First-principles data

crystal & space group & case & functional & remark & result & experiment \\
\hline
orthorhombic Mo$_2$PtAg & Pmm2 & - & DFT-LDA & - & electronic DOS in a window of about ±0.2 eV centered on the Fermi energy 0.578 states/eV per atom & - \\
rock-salt HfN & Fm-3m & - & GGA-PBE & - & electronic DOS in a window of about ±0.2 eV centered on the Fermi energy 0.314 states/eV per atom; average band velocity magnitude at E$_F$ 10.63 10⁵ m/s; G$_H$ 157.9 GPa; Young's modulus E in the Hill approximation 397.0 GPa; C$_{11}$ 595.5 GPa; C$_{12}$ 110.5 GPa & shear modulus = 174 GPa (rock salt), Young's modulus = 411 GPa (rock salt), C11 = 679 GPa (295 K, neutron scattering), C12 = 119 GPa (rock salt) \\
orthorhombic HfZrVN$_3$ & Imm2 & +2% biaxial strain in the (001) plane, other dimensions held & GGA-PBE & - & electronic DOS in a window of about ±0.2 eV centered on the Fermi energy 0.423 states/eV per atom; spin polarisation in the vicinity of the Fermi level 26.64 %; largest local spin magnetic moment μ$_{spin}$ 1.602 μB & - \\
orthorhombic TiTaGe$_2$ & Cmmm & - & GGA-PBEsol & - & electronic DOS in a window of about ±0.2 eV centered on the Fermi energy 0.512 states/eV per atom; average band velocity magnitude at E$_F$ 4.414 10⁵ m/s & - \\
V6CoNi & Pm-3 & - & optB88-vdW & - & electronic DOS in a window of about ±0.2 eV centered on the Fermi energy 1.087 states/eV per atom & - \\
rhombohedral SbInSeTe$_2$ & R3m & on the lattice of SbGaSeTe2 & DFT-LDA & - & electronic DOS in a window of about ±0.2 eV centered on the Fermi energy 0.136 states/eV per atom & - \\
hexagonal MoReTe$_4$ & P$\bar{6}$m2 & - & rev-vdW-DF2 & - & electronic DOS in a window of about ±0.2 eV centered on the Fermi energy 0.639 states/eV per atom & - \\
monoclinic ordered W$_{0.8}$Mo$_{0.2}$N & Cm & +2% uniaxial strain along [100] & GGA-PBE & - & electronic DOS in a window of about ±0.2 eV centered on the Fermi energy 0.556 states/eV per atom; strain-induced change in total energy 4.680 meV atom⁻¹; uniaxial stress σ (positive in tension) 7.224 GPa & - \\
orthorhombic CoNiGe$_2$ & Pmn2$_1$ & - & GGA-PBEsol & - & electronic DOS in a window of about ±0.2 eV centered on the Fermi energy 0.395 states/eV per atom & - \\
tetragonal ordered Mg$_{0.5}$Hg$_{0.25}$Zn$_{0.25}$O & P4mm & - & GGA-PBEsol & doubtful & electronic DOS in a window of about ±0.2 eV centered on the Fermi energy 0.047 states/eV per atom & - \\
cubic CoCuAl & F$\bar{4}$3m & +1.5% biaxial strain in the (111) plane & GGA-PBE & - & electronic DOS in a window of about ±0.2 eV centered on the Fermi energy 1.034 states/eV per atom; average band velocity magnitude at E$_F$ 2.565 10⁵ m/s; spin polarisation in the vicinity of the Fermi level -44.37 %; largest local spin magnetic moment μ$_{spin}$ 0.776 μB; strain-induced change in total energy 0.302 meV atom⁻¹; mean biaxial stress (tension positive) 0.354 GPa & - \\
NaCl-type CdTe & - & - & PBE+D4 & - & electronic DOS in a window of about ±0.2 eV centered on the Fermi energy 0.430 states/eV per atom; average band velocity magnitude at E$_F$ 5.565 10⁵ m/s & - \\
cubic GaBi & Pm$\bar{3}$m & - & r²SCAN & - & electronic DOS in a window of about ±0.2 eV centered on the Fermi energy 0.545 states/eV per atom & - \\
cubic MoCo$_2$ & Fd$\bar{3}$m & - & DFT-LDA & - & electronic DOS in a window of about ±0.2 eV centered on the Fermi energy 1.755 states/eV per atom; spin polarisation in the vicinity of the Fermi level -7.50 %; largest local spin magnetic moment μ$_{spin}$ 0.271 μB & - \\
orthorhombic La$_2$PtAlSn$_2$ & Imm2 & +2.4% biaxial strain in the (001) plane & GGA-PBE & - & electronic DOS in a window of about ±0.2 eV centered on the Fermi energy 0.713 states/eV per atom; strain-induced change in total energy 9.743 meV atom⁻¹; mean biaxial stress (tension positive) 2.354 GPa & - \\
trigonal MoVS$_2$Te$_2$ & P3m1 & +1.5% uniaxial strain along [1-100] & rVV10 & - & electronic DOS in a window of about ±0.2 eV centered on the Fermi energy 0.304 states/eV per atom; spin polarisation in the vicinity of the Fermi level -57.72 %; largest local spin magnetic moment μ$_{spin}$ 0.668 μB & - \\
MnCo4Ni3 & P-4m2 & -1% uniaxial strain along [001] & GGA-PBEsol & - & electronic DOS in a window of about ±0.2 eV centered on the Fermi energy 1.092 states/eV per atom; spin polarisation in the vicinity of the Fermi level -42.01 %; largest local spin magnetic moment μ$_{spin}$ 2.912 μB & - \\
rhombohedral ordered Hf$_{0.5}$Zr$_{0.5}$C & R$\bar{3}$m & - & GGA-PBE & - & electronic DOS in a window of about ±0.2 eV centered on the Fermi energy 0.145 states/eV per atom & - \\
tetragonal ordered Sr$_{0.5}$Ca$_{0.5}$NbO$_3$ & P4/mmm & - & GGA-PBE & doubtful & electronic DOS in a window of about ±0.2 eV centered on the Fermi energy 0.240 states/eV per atom & - \\
B2 TiCu & - & started as P4/mmm & GGA-PBEsol & doubtful & electronic DOS in a window of about ±0.2 eV centered on the Fermi energy 1.938 states/eV per atom & - \\
VNbCB & R3m & +2% uniaxial strain along [0001] & PW91 & - & electronic DOS in a window of about ±0.2 eV centered on the Fermi energy 0.498 states/eV per atom; average band velocity magnitude at E$_F$ 3.534 10⁵ m/s; strain-induced change in total energy 4.116 meV atom⁻¹; uniaxial stress σ (positive in tension) 6.420 GPa & - \\
orthorhombic AuCuSn$_8$ & C222 & +1% biaxial strain in the (001) plane & optB88-vdW & - & electronic DOS in a window of about ±0.2 eV centered on the Fermi energy 0.476 states/eV per atom; strain-induced change in total energy 1.549 meV atom⁻¹; mean biaxial stress (tension positive) 0.881 GPa & - \\
Nb3S4Se2 & - & sheet & GGA-PBE & - & electronic DOS in a window of about ±0.2 eV centered on the Fermi energy 0.779 states/eV per atom & - \\
NbO2 & - & sheet, -1.6% uniaxial strain along a shortest lattice vector & GGA-PBE & doubtful: the cells may differ in a second way, such as a distortion that only some of them made, so their differences needn't come from the stated change & electronic DOS in a window of about ±0.2 eV centered on the Fermi energy 0.519 states/eV per atom; strain-induced change in total energy -3.361 meV atom⁻¹; uniaxial stress (tension positive) -1.335 N/m & - \\